Computed values

Compound  Space group  Case  Theory  V/N [Å^3/atom]  expt.
HZO  P-4m2  -2% (001) biaxial strain  WC  10.7  -
sodium peroxide  P-62m  -2.4% (11-20) biaxial strain  MACE-MPA-0 (machine-learned potential)  12.9  unstrained NaO (P-62m): volume 12.40 Å³/atom (diffraction)
Sn3PtSe8  P-3m1  -  rev-vdW-DF2  24.7  -
MgAlCH  P4/mmm  -0.75% uniaxial deformation along [110]  PBEsol  9.8  -
tin dioxide  P42/nmc  -  r2SCAN  11.3  SnO2 (P42/mnm): volume 11.91 Å³/atom (diffraction)
GaAlBN3  P3m1  at 3 GPa  PET-MAD-S 1.6 (machine-learned potential)  9.1  -
TiNbSi4  F222  -3.6% (010) biaxial strain  PET-OMat-S (machine-learned potential)  13.8  -
thallium chloride  Cmcm  +0.5% (100) biaxial strain  PBEsol  29.2  unstrained TlCl (Pm-3m): volume 29.68 Å³/atom (diffraction)
Cs4DyV3S9  R3  -  PBE  29.3  -
ScZnInO4  R3m  -  SevenNet-l3i5 (machine-learned potential)  13.1  -
Pt3NiSi4  Pmc21  +0.75% (001) biaxial strain  SevenNet-l3i5 (machine-learned potential)  14.7  -
HfTi3O8  Cmmm  -3% (100) biaxial strain  PBEsol  10.4  -
Ga2AlB3N6  P3m1  -  PET-OMat-S (machine-learned potential)  8.6  -
NbRu  P4/mmm  at 6 GPa  PBEsol  15.1  NbRu (P4/mmm) at ambient pressure: volume 15.21 Å³/atom (diffraction)
Pd2In  P63/mmc  -  r2SCAN  16.7  -
A15 Mo3Os  Pm-3n  +1.2% biaxial strain in the (001) plane  PBEsol  15.3  unstrained Mo3Os (Pm-3n): volume 15.33 Å³/atom (diffraction)
SbI3Cl8  P-1  +1% uniaxial deformation along [100]  PBE+D3(BJ)  32.1  unstrained SbI3Cl8 (P-1): volume 31.29 Å³/atom (diffraction)
YScAlN3  Imm2  -  PBE  11.8  -
TaWCo6  P-6m2  -  PBE  11.7  -
tetragonal tungsten trioxide  P4/nmm  +2% uniaxial deformation along [110]  PBE  14.3  unstrained WO3 (P4/nmm): volume 13.83 Å³/atom (diffraction)
Yb3YNi4Sb4  P-43m  P = 12 GPa  PBEsol  18.5  -
ZnIn2GeO6  P-6m2  -  PBEsol  12.0  -
Na12Au2CuAgO8  Amm2  -  MACE-MPA-0 (machine-learned potential)  18.3  -
Pd3AgCoIn  P3m1  -  PBEsol  15.2  -
Sb2SSeTe  R3m  -  r2SCAN+rVV10  27.9  -
Sc2GaAlO6  Cm  -  r2SCAN+D3(BJ)-ATM  10.9  -
CdIn2GeO6  P-6m2  P = 10 GPa  r2SCAN  12.3  -
InGa2PBi2  I-4m2  -3% (001) biaxial strain  PET-OMAD-S (machine-learned potential)  28.4  -
rock-salt scandium phosphide  Fm-3m  -  PBEsol  18.1  volume 18.74 Å³/atom (diffraction)
GeSiN2O  Cm  -  PBEsol  12.9  -
Ca4ZnO5  I4/mmm  -0.8% uniaxial deformation along [001]  PBE  13.4  -
Cd3HgSTe3  P3m1  -  PBEsol  31.9  -